DFT results

HSE06 run on HfZr2CrN4 (C2) (remark: doubtful: it includes the strain energy of another functional's geometry) finished: formation enthalpy = -1.5 eV/atom
OFR2 run on CaCuBi (#129) finished: DOS near EF (about ±0.2 eV) = 0.122 states/eV per atom
AM05 run on MnFe2Pt2Co (#123) finished: magnetic moment per atom = 2.0 μ_B/atom
rVV10 run on C4H8N10O8 (#2), at 3 GPa (remark: without LO-TO splitting) finished: ω_max(Γ) = 3358 cm^-1
rev-vdW-DF2 run on C2Cl6Se (#11), at 3 GPa finished: electron effective mass m* = 1.29 m₀
PBEsol run on Ta5VCo10 (#71), -1.5% biaxial strain in the (001) plane (remark: doubtful) finished: strain energy Es = 6.743 meV/atom
mBEEF run on 3R-Nb2CS2, +0.8% uniaxial strain along [11-20] finished: DOS near EF (about ±0.2 eV) = 0.314 states/eV per atom
PET-OMat-S+D3(BJ) (machine-learned potential) run on LiLa2RuO6 (#14), -1% uniaxial strain along [100] finished: mean atomic volume = 12 Å^3/atom [expt.: unstrained LiLa2RuO6 (P21/c): volume 12.20 Å³/atom (diffraction)]
r²SCAN run on Sn4Ge2Se3Te3 (P2/m), -1% biaxial strain in the (001) plane finished: longest Sn–neighbour distance in the first coordination sphere = 3.164 Å, strain along the (001) plane normal = 0.925 %
PBEsol run on HfTiNi2Si2 (R3m), -1.5% biaxial strain in the (0001) plane, other dimensions held finished: electron effective mass m* = 0.71 m₀
optB88-vdW run on SrCrO2 (#123) (remark: not the ground state) finished: magnetic moment per atom = 0.8 μ_B/atom
vdW-DF2 run on Sn2S3 (#148) finished: calculated band-gap energy = 0.6 eV [expt.: Sn2S3 (Pnma): band gap 1.1 eV (single crystal, XPS and inverse photoemission)]
PET-OMAD-S (machine-learned potential) run on Y3Rh2Pt (#123) (remark: without LO-TO splitting) finished: ω_max(Γ) = 192 cm^-1
LDA run on PdAu2CuIn2 (#156) finished: DOS near EF (about ±0.2 eV) = 0.259 states/eV per atom
rSCAN run on Sr3TiFe2O9 (#123), +1.6% uniaxial strain along [110] finished: calculated band-gap energy = 0.0 eV
PBEsol run on Rb4HgP2 (#166) finished: C33 = 38.22 GPa, C44 = 5.28 GPa, νH = 0.294, speed of sound (longitudinal, polycrystalline) = 2.668 km/s, speed of sound (shear waves, polycrystal) = 1.440 km/s, θD from elastic constants = 141.2 K